Calculated properties

Compound & Symmetry & System & measured & Method & Computed E$_g$ [eV] \\
\hline
HfWN$_2$ & P$\bar{6}$m2, hexagonal & +3% biaxial strain in the (0001) plane & - & PBE & 0.00 \\
silver indium tungsten oxide & P2/c, monoclinic & -0.8% biaxial strain in the (001) plane & AgInW2O8 (P2/c): band gap 3.12 eV (nanostructure, UV-vis diffuse reflectance) & r2SCAN & 2.20 \\
BiOF & R-3m & -3.6% biaxial strain in the (0001) plane, other dimensions held & unstrained BiOF (P4/nmm): band gap 3.4 eV & HSE06@PBE & 3.94 \\
L11 NiCu & R-3m & -0.8% uniaxial strain along [1-100] & - & WC & 0.00 \\
zirconium(IV) iodide & C2/c, monoclinic & -2.25% biaxial strain in the (001) plane & - & r2SCAN+rVV10 & 1.76 \\
famatinite-type Cu$_3$AsSe$_4$ & - & +1% biaxial strain in the (001) plane & unstrained Cu3AsSe4 (I-42m): band gap 0.88 eV (298 K) & r2SCAN & 0.00 \\
MgZnO$_2$ & P3m1, trigonal & - & Mg0.5Zn0.5O (alloy): band gap 4.5 eV (film) & GW (G₀W₀@PBE) & 3.56 \\
AuC$_6$ & P6/mmm, hexagonal & at 6 GPa & - & PBEsol & 0.00 \\
Cs$_3$KAg$_2$Bi$_2$ & Pm, monoclinic & - & - & HSE06@PBE & 1.22 \\
MgTiO3 & P4mm & - & MgTiO3 (geikielite, R-3): band gap 3.7 eV & LDA & 2.87 \\
hafnium titanate & I$\bar{4}$m2, tetragonal & - & HfTiO4 (orthorhombic, Pbcn): optical gap 3.42 eV (nanostructure, nanocrystalline sputtered film, allowed indirect transition, optical transmission) & GW (G₀W₀@PBE) & 4.10 \\
Ga2AlP3 & I-4m2 & - & - & GW (G₀W₀@PBEsol) & 2.22 \\
In$_2$SeS & P$\bar{6}$m2, hexagonal & - & - & r2SCAN+D4 & 0.96 \\
HfTa3C4 & Pm-3m & - & - & PBEsol & 0.00 \\
SnGeBi4Te8 & C2/m & - & - & vdW-DF-C09 & 0.38 \\
copper(II) telluride & - & 2D slab, +1.5% biaxial strain in its plane & - & r2SCAN & 0.00 \\
SnO2 & Cc & - & SnO2 (rutile, P42/mnm): band gap 3.8 eV (powder, UV-vis-NIR diffuse reflectance) & vdW-DF-cx & 1.72 \\
NaCl-type strontia & - & +2% uniaxial strain along [001], other dimensions held & unstrained SrO (Fm-3m): band gap 5.7 eV & SCAN & 3.77 \\
silicon(IV) sulfide & P2$_1$/c, monoclinic & - & - & B3LYP & 4.44 \\
GeSiCSn & Pmn2$_1$, orthorhombic & +1% uniaxial strain along [001] & - & HSE06 & 0.65 \\
TiGeSi & F222, orthorhombic & - & - & revPBE & 0.00 \\
Mg2TiSiO6 & R3 & - & - & PBEsol0 & 5.97 \\
SnSi$_5$Ge$_6$ & Pm, monoclinic & +1.6% uniaxial strain along [100], other dimensions held & - & PW91 & 0.18 \\
BaSr$_2$Sn$_3$O$_9$ & P4/mmm, tetragonal & +1.5% biaxial strain in the (001) plane & - & HSE06@PBE & 2.65 \\
NbTaC$_2$ & R$\bar{3}$m, rhombohedral & on the lattice of HfTaC2 & - & LDA (VWN) & 0.00 \\
ZrSi$_3$O$_8$ & C2/m, monoclinic & - & - & r2SCAN & 3.58 \\
SnZrF$_6$ & - & 2D slab & - & HSE06@PBE & 6.48 \\
zinc-blende GaP & F-43m & - & band gap 2.26 eV (300 K) & GW (G₀W₀@LDA) & 2.27 \\
Sr2SnTiO6 & P4/mmm & - & - & PBEsol & 1.89 \\
beta-quartz germanium oxide & - & - & GeO2 (rutile, P42/mnm): band gap 4.68 eV & r2SCAN & 3.68 \\
HfTi$_3$O$_8$ & C2/m, monoclinic & - & - & HSEsol & 3.36 \\
Mg$_3$ZnS$_2$Se$_2$ & I4/mmm, tetragonal & +2.25% uniaxial strain along [100] & - & HSE06@PBE & 1.06 \\